Computed values

We ran DFT-PBEsol on Y2ScInN4 (yttrium scandium indium nitride) in R3m (-4.5% equibiaxial strain in (0001), other strain components zero) (remark: doubtful) and found that its static dielectric constant κ is 46. When MnGa2As3O12 in C2 is calculated with PBE+U, the heat of formation is -1.9 eV per atom. We ran DFT-r2SCAN on hcp Ir in P6_3/mmc and found that its elastic Debye temperature θD is 362.8 K. Measurements on Ir (Fm-3m) find a Debye temperature of 420 K (low-temperature value). When w-BN (-3% isotropic strain within the (0001) plane) is calculated with GLLB-SC, the theoretical Eg^dir is 10.35 eV. When BN (hexagonal (h-BN), P63/mmc) is measured, the smallest direct gap is 6.45 eV (film, doped, 300 K, photocurrent excitation spectroscopy). When PtCuSn2 intermetallic in P-3m1 is calculated with DFT-PBEsol, the V/N is 19 Å³ per atom. We ran DFT-PBEsol on ZrSe2 (zirconium selenide) in Fm-3m and found that its V/N is 23 Å³ per atom. When D022 TiAl3 in I4/mmm is calculated with DFT (LDA), the electronic DOS in a window of about ±0.2 eV centered on the Fermi energy is 0.423 states/eV per atom and the average electron speed at the Fermi level is 4.663 10⁵ m/s. We ran DFT-PBEsol on YNbO4 (yttrium niobium oxide) in P2_1 (-3% isotropic strain within the (001) plane) and found that its electron effective mass m* is 1.55 m_0. When Cs2ZrI6 in Fm-3m is calculated with DFT-r2SCAN, the νH is 0.268, the polycrystalline longitudinal sound velocity is 1.975 km s⁻¹, the transverse elastic wave velocity in the polycrystal is 1.113 km s⁻¹ and the elastic Debye temperature θD is 103.0 K. We ran DFT-PBE on GeSi5 in P3m1 and found that its direction-averaged hole mass mh (harmonic mean) is 0.192 m_0. We ran r2SCAN+D3(BJ)-ATM on LaBiAl2O6 (lanthanum bismuth aluminum oxide) in P4/mmm (remark: doubtful) and found that its direction-averaged hole mass mh (harmonic mean) is 1.228 m_0. We ran PBE+D3(BJ) on SiC in P6_3/mmc and found that its direction-averaged hole mass mh (harmonic mean) is 0.657 m_0. In the lab, SiC (4H, P63mc) shows a hole mass of 1 m_e (300 K). We ran rev-vdW-DF2 on InScAsCl in R3m (under 2 GPa pressure) and found that its lowest ω_opt(Γ) (< 0 if imaginary) is 43.61 cm-1. We ran vdW-DF-cx on MoReSe4 (molybdenum rhenium selenide) in P-6m2 and found that its electronic DOS in a window of about ±0.2 eV centered on the Fermi energy is 0.584 states/eV per atom, its spin polarization P close to the Fermi level is 6.59 % and its maximum local spin moment is 0.233 Bohr magnetons. When FePb2TaO6 (iron lead tantalum oxide) in Fm-3m is calculated with PET-OMat-S (machine-learned potential) (remark: not the ground state), the V/N is 13 Å³ per atom. We ran DFT-PBE on FeCu2 intermetallic in Fm-3m and found that its ρ_calc is 6.932 g/cc, its mean nearest-neighbour distance is 2.423 Å, its cell parameter a is 5.597 Å and its average Fe-site bond length (8 nearest neighbors) is 2.423 Å. When PbSn intermetallic in R-3m (+3% equibiaxial strain in (10-10), other strain components zero) is calculated with DFT-PBE (remark: doubtful), the strain energy per atom is 13.09 meV/atom. When NbWS4 (niobium tungsten sulfide) in P2_1/c (under 5 GPa pressure) is calculated with DFT-PBE, the theoretical energy band gap is 0.0 eV. When rocksalt SrTe in Fm-3m (+1.6% equibiaxial strain in (001), other strain components zero) is calculated with DFT-PBE (remark: doubtful), the electron effective mass m* is 0.33 m_0. When InAlS3 (indium aluminum sulfide) in Cm is calculated with TASK, the theoretical energy band gap is 2.1 eV. When TiTa in Cmmm (+3% uniaxial strain along [100]) is calculated with EAM (force field), the strain energy per atom is 3.503 meV/atom and the tension-positive uniaxial stress is 2.195 GPa. When Sn2GeSiSe8 in Cmm2 is calculated with DFT-PBEsol, the electronic DOS in a window of about ±0.4 eV centered on the Fermi energy is 0.429 states/eV per atom. When SnMoS4 in P2/m is calculated with r2SCAN+rVV10, the average S-site bond length (3 nearest neighbors) is 2.511 Å. We ran DFT (LDA) on HgZn3Te4 in Cm and found that its direction-averaged hole mass mh (harmonic mean) is 0.129 m_0.